r2SCANh gives W₄S₃Se₅ [Pm] (shear strain of +1.2% between the [010] and [001] directions) a computed energy gap of 1.39 eV. PBEsol gives Co2CuIn [P3m1] a DOS within ~0.2 eV of EF of 0.851 states/eV per atom and a maximum site-projected spin moment of 1.790 Bohr magnetons. PBEsol gives PbSrRu₂O₆ [Fm-3m] (at p = 6 GPa) (remark: doubtful: the k-mesh, or the interpolation on it, may be too coarse) a DOS within ~0.2 eV of EF of 0.513 states/eV per atom and a maximum site-projected spin moment of 1.082 Bohr magnetons. PBE gives Ni₂CuSn [Amm2] (at p = 6 GPa) an average volume per atom of 13.0 A^3/atom. Measurements on Ni2CuSn (Fm-3m) at ambient pressure find a volume of 13.05 Å³/atom (diffraction). PW91 gives TiRuPb [P-62m] (at 2 GPa) (remark: doubtful: it relaxed to a cell whose proportions differ from the given one's by over 8%) an average volume per atom of 19.1 A^3/atom. PBEsol gives Ga2Al2PAs3 [P-4m2] (+1% biaxial strain in the (001) plane, other dimensions held) (remark: doubtful) an average high-frequency dielectric constant of 11.13 and a direction-averaged n(0) of 3.336. PBEsol gives V₃MoO₆ [R3] (remark: doubtful) a DOS within ~0.2 eV of EF of 0.304 states/eV per atom and a degree of spin polarisation around EF of 37.98 %. PBE+U gives BiMn₂VO₇ [Cm] ((001) plane strained biaxially by +1%) a maximum site-projected spin moment of 3.870 Bohr magnetons. PBEsol predicts that Ta₂NbC₃ [P3m1] (same cell size and shape as Ta₂NbN₃) has a DOS within ~0.4 eV of EF of 0.667 states/eV per atom. PBE+D3(BJ) predicts that Na₂CO₃ [P6₃/mmc] has a me* of 0.60 mₑ. PET-OMAD-S (machine-learned potential) predicts that CuSnCd₂Se₄ [C2/m] (at p = 12 GPa) has an average volume per atom of 18.7 A^3/atom. PBEsol gives Sc2InAl3N6 [Cm] a me* of 0.55 mₑ. PBEsol predicts that Ti₂NbC₂N [I4mm] (under uniaxial strain of -1.5% in the [100] direction) has a DOS within ~0.2 eV of EF of 0.344 states/eV per atom, a strain energy per atom of 3.597 meV per atom and a σ (uniaxial, tension positive) of -7.468 GPa. LDA predicts that Si₂CO₆ [C2] has an enthalpy of formation of -2.51 eV per atom. PBE+U gives Li2Ti7Cr2O19 [C2/m] a magnetic moment of 0.00 μB/atom. PBEsol gives GeSi₂N₄ [Pm] (uniaxial ε_[100] = +3%, ε⊥ = 0) (remark: doubtful) a strain energy per atom of 10.75 meV per atom.